{"formula": "Hf2Cl7", "sg": "C2", "xc": "DFT (r2SCAN)", "electronic permittivity": 3.76}
{"formula": "D022 TiAl3", "sg": "I4/mmm", "xc": "DFT (r2SCAN)", "formation energy [eV per atom]": -0.44, "experiment": "formation enthalpy = -142.3 kJ/mol (γ)"}
{"formula": "ScOCl", "sg": "R-3m", "xc": "DFT (r2SCAN)", "density [g/cm³]": 3.16}
{"formula": "vacancy-ordered double perovskite I6PtRb2", "xc": "r²SCAN+rVV10", "volume [Å³ per atom]": 38.8, "experiment": "volume = 39.20 Å³/atom (diffraction)"}
{"formula": "Cl2Hg2Se", "sg": "I-4m2", "xc": "DFT (r2SCAN)", "density [g/cm³]": 6.30, "energy above competing phases [meV/atom]": 107, "cohesive energy [eV/atom]": 1.74}
{"formula": "F4K2Pd", "sg": "C2/m", "xc": "hybrid DFT (HSE06)", "theoretical least direct gap [eV]": 4.44}
{"formula": "CaO2Tl5", "sg": "R-3m", "xc": "DFT (r2SCAN)", "net magnetic moment [μB per atom]": 0.00}
{"formula": "HSi3", "sg": "P-3m1", "xc": "hybrid DFT (HSE06)", "theoretical band gap [eV]": 1.43}